First-principles data

Compound & Symmetry & System & Theory & Remark & Net moment [μB per atom] & experiment \\
\hline
Cr2Co3Sn2 & R3m & - & BEEF-vdW & - & 0.72 & - \\
Ru2Co3Ga & Cmmm, No. 65 & keeping the Fe2Co3Ga lattice & DFT-r2SCAN & - & 0.85 & - \\
PbRhF6 & R-3, No. 148 & - & DFT (LDA) & - & 0.12 & - \\
Cs2NaMnH6 & P-3m1, No. 164 & all spins aligned parallel & WC & - & 0.20 & - \\
Fe6GaGe & P-6m2, No. 187 & (0001) plane strained biaxially by -3% & EV93 & - & 1.67 & - \\
full-Heusler ZrCo2Ga & - & (001) plane strained biaxially by +1% & rMS-RPBEl & - & 0.25 & - \\
TiFe2In & P4/mmm, No. 123 & ++−− spin pattern & AM05 & - & 0.00 & - \\
Sr4Ti4O11 & Amm2, No. 38 & - & DFT (LDA) & - & 0.00 & - \\
Ta5VCoSb & Pmm2, No. 25 & - & DFT-PBEsol & - & 0.18 & - \\
LiLa2RuO6 & P21/c, No. 14 & uniaxial [100] strain of +2% & DFT-HSE06 & - & 0.30 & - \\
K2MnGeF6 & R-3, No. 148 & 120-degree spiral spin configuration & DFT (LDA) & - & 0.00 & - \\
NpCuNO & P4/nmm, No. 129 & - & DFT-HSE06 & - & 0.75 & - \\
USSe & Pnma, No. 62 & uniaxial [100] strain of +1% & MVS & doubtful: the cells may be in different spin or electronic states, so their differences needn't come from the stated change & 0.67 & unstrained USSe (Pnma): saturation moment per atom = 0.5 μB (magnetisation) \\
NiBiO4 & I41md, No. 109 & - & DFT-PBEsol & - & 0.14 & - \\
Sr2CuCrO3S & Pmmn, No. 59 & +−+− spin arrangement & DFT-PBEsol & - & 0.00 & - \\
CoNi2In & I-4m2, No. 119 & - & r²SCAN+rVV10 & - & 0.63 & - \\
BaSrCaFeS6 & P42/mmc & - & DFT-HSE06 & - & 0.40 & - \\
Co3AgCu4 & Pmm2, No. 25 & keeping the Pt3AgCu4 lattice & DFT-r2SCAN & - & 0.72 & - \\
MgMn5Te6 & P3m1, No. 156 & - & DFT-HSE06 & - & 2.08 & - \\
CoPt6Ni5 & Immm, No. 71 & - & DFT-PBEsol & - & 0.64 & - \\
GdNiO2 & P4/mmm, No. 123 & - & HSEsol & - & 2.00 & - \\
Ti5Co4Al & P4/mmm, No. 123 & (110) plane strained biaxially by -3% & DFT-r2SCAN & doubtful & 0.45 & - \\
FeV3P4 & Pm & - & DFT-r2SCAN & doubtful & 0.30 & - \\
SnB2VO6 & R-3, No. 148 & - & OFR2 & - & 0.10 & - \\
RuAuF6 & R-3m, No. 166 & - & rev-vdW-DF2 & - & 0.38 & - \\
Pr2O2Se & P-3m1 & on the lattice of Pr2O2S & HSEsol & - & 0.80 & - \\
Mo2CrN & P63/mmc & - & WC & - & 0.27 & - \\
tetragonal MoO2 & - & (110) plane strained biaxially by +1.5% & DFT-r2SCAN & - & 0.67 & - \\
FeCoPd4Ni10 & C2/m, No. 12 & - & DFT-r2SCAN & - & 0.83 & - \\
LaFe2Zn2C & P4/mmm, No. 123 & keeping the LaRu2Zn2C lattice & DFT-PBEsol & - & 0.54 & - \\
Co6BSnPb & P4/nmm & - & mTASK & - & 1.02 & - \\
MnNi3Pt & I4mm, No. 107 & - & HSEsol & not the ground state & 1.34 & - \\